Formula & Symmetry & Case & Method & Remark & Result & lab value \\
\hline
tetragonal Ta2RuCu & I4/mmm & - & DFT (PBEsol) & - & length of lattice vector a 3.975 angstrom; unit-cell edge length c 7.574 angstrom; volumetric mass density 14.61 g cm⁻³; mean nearest-neighbour distance 2.745 angstrom & - \\
zinc-blende HgSe & F-43m & - & DFT (PBEsol) & - & length of lattice vector a 6.146 angstrom; volumetric mass density 8.000 g cm⁻³; mean nearest-neighbour distance 2.661 angstrom; mean bond length at the Se site for 4-fold coordination 2.661 angstrom & a = 6.084 Å (powder X-ray diffraction), density = 8.26 g/cm³ (298 K) \\
w-BN & P63mc & at 4 GPa & DFT (PBEsol) & - & length of lattice vector a 2.534 angstrom; unit-cell edge length c 4.191 angstrom; volumetric mass density 3.537 g cm⁻³; mean nearest-neighbour distance 1.555 angstrom; shortest bond length from N to its first coordination sphere 1.555 angstrom; longest center-to-vertex distance in the N coordination polyhedron 1.569 angstrom & BN (wurtzite (B4), P63mc) at ambient pressure: a = 2.55, c = 4.215 Å (X-ray powder diffraction); BN (wurtzite, P63mc) at ambient pressure: density = 3.48 g/cm³ (300 K) \\
rock-salt strontium sulphide & - & 4 GPa & DFT (PBEsol) & - & length of lattice vector a 5.848 angstrom; volumetric mass density 3.975 g cm⁻³; mean nearest-neighbour distance 2.924 angstrom; shortest bond length from Sr to its first coordination sphere 2.924 angstrom; longest center-to-vertex distance in the Sr coordination polyhedron 2.924 angstrom; relative change in volume ΔV/V_0 -6.309 % & SrS (cubic, Fm-3m) at ambient pressure: a = 6.02 Å, density = 3.7 g/cm³ (288 K) \\
rock-salt potassium bromide & Fm-3m & - & DFT (PBEsol) & - & length of lattice vector a 6.556 angstrom; volumetric mass density 2.806 g cm⁻³; mean nearest-neighbour distance 3.278 angstrom; mean bond length at the Br site for 6-fold coordination 3.278 angstrom & a = 6.58 Å (rock-salt, powder X-ray diffraction), density = 2.75 g/cm³ (cubic, specific gravity) \\
zinc-blende indium(III) phosphide & F-43m & [111] axis strained uniaxially by -2.4% & DFT (PBEsol) & - & length of lattice vector a 5.858 angstrom; volumetric mass density 4.821 g cm⁻³; mean nearest-neighbour distance 2.522 angstrom; shortest bond length from In to its first coordination sphere 2.522 angstrom; longest center-to-vertex distance in the In coordination polyhedron 2.542 angstrom; average transverse strain 0.583 % & unstrained InP (cubic, F-43m): a = 5.86 Å, density = 4.81 g/cm³ (300 K) \\
rock-salt tin monoarsenide & Fm-3m & 3 GPa & DFT (PBEsol) & - & length of lattice vector a 5.641 angstrom; volumetric mass density 7.164 g cm⁻³; mean nearest-neighbour distance 2.821 angstrom; shortest bond length from Sn to its first coordination sphere 2.821 angstrom; longest center-to-vertex distance in the Sn coordination polyhedron 2.821 angstrom; relative change in volume ΔV/V_0 -3.680 % & SnAs (Fm-3m) at ambient pressure: a = 5.724 Å (powder X-ray diffraction) \\
rock-salt BaS & Fm-3m & +1.5% biaxial strain in the (111) plane & DFT (PBEsol) & - & length of lattice vector a 6.374 angstrom; volumetric mass density 4.346 g cm⁻³; mean nearest-neighbour distance 3.187 angstrom; shortest bond length from Ba to its first coordination sphere 3.187 angstrom; longest center-to-vertex distance in the Ba coordination polyhedron 3.187 angstrom; ε_⊥ (normal to the (111) plane) -1.461 % & unstrained BaS (cubic, Fm-3m): density = 4.25 g/cm³ (298 K); unstrained BaS (face-centered cubic, Fm-3m): a = 6.37 Å \\
cubic dipotassium sulfide & Fm-3m & 8 GPa & DFT (PBEsol) & - & length of lattice vector a 6.766 angstrom; volumetric mass density 2.364 g cm⁻³; mean nearest-neighbour distance 2.930 angstrom; shortest bond length from K to its first coordination sphere 2.930 angstrom; longest center-to-vertex distance in the K coordination polyhedron 2.930 angstrom; relative change in volume ΔV/V_0 -20.73 % & K2S (cubic, Fm-3m) at ambient pressure: density = 1.74 g/cm³ (298 K); K2S (fluorite, Fm-3m) at ambient pressure: a = 7.39 Å (X-ray diffraction) \\
CuPt-ordered GaAlAs2 & - & - & DFT (PBEsol) & - & length of lattice vector a 4.008 angstrom; unit-cell edge length c 19.63 angstrom; volumetric mass density 4.496 g cm⁻³; mean nearest-neighbour distance 2.454 angstrom & - \\
trigonal CdZnSSe & P3m1 & - & DFT (PBEsol) & - & length of lattice vector a 4.044 angstrom; unit-cell edge length c 6.645 angstrom; volumetric mass density 5.096 g cm⁻³; mean nearest-neighbour distance 2.401 angstrom & - \\
B32 LiZn & - & - & DFT (PBEsol) & - & length of lattice vector a 6.062 angstrom; volumetric mass density 4.312 g cm⁻³; mean nearest-neighbour distance 2.625 angstrom & a = 6.21 Å (NaTl type) \\
hexagonal trilithium phosphide & - & biaxially strained by -2% in the (0001) plane & DFT (PBEsol) & - & length of lattice vector a 4.117 angstrom; volumetric mass density 1.559 g cm⁻³; shortest bond length from P to its first coordination sphere 2.377 angstrom; ε_⊥ (normal to the (0001) plane) 0.166 % & unstrained Li3P (Na3As type, P63/mmc): density = 1.43 g/cm³ (298 K); unstrained Li3P (P63/mmc): a = 4.229, c = 7.557 Å (167 K, diffraction) \\
δ-titanium dihydride & - & 1.5 GPa & DFT (r2SCAN) & - & length of lattice vector a 4.395 angstrom; volumetric mass density 3.903 g cm⁻³; mean nearest-neighbour distance 1.903 angstrom; shortest bond length from Ti to its first coordination sphere 1.903 angstrom; longest center-to-vertex distance in the Ti coordination polyhedron 1.903 angstrom; relative change in volume ΔV/V_0 -0.992 % & TiH2 (fcc, Fm-3m) at ambient pressure: density = 3.752 g/cm³; TiH2 (γ, face-centred cubic, Fm-3m) at ambient pressure: a = 4.46 Å \\
zircon-type ZrSiO4 & - & - & DFT (PBEsol) & - & length of lattice vector a 6.618 angstrom; unit-cell edge length c 5.986 angstrom; volumetric mass density 4.644 g cm⁻³; mean nearest-neighbour distance 1.715 angstrom; shortest bond length from Si to its first coordination sphere 1.633 angstrom; longest center-to-vertex distance in the Si coordination polyhedron 1.633 angstrom & a = 6.59, c = 5.99 Å (zircon), density = 4.68 g/cm³ (zircon, theoretical density) \\
LiAsF6 & R-3 & - & DFT (r2SCAN) & doubtful: two programs disagree under PBEsol & length of lattice vector a 4.887 angstrom & a = 5.016, c = 13.028 Å (powder XRD) \\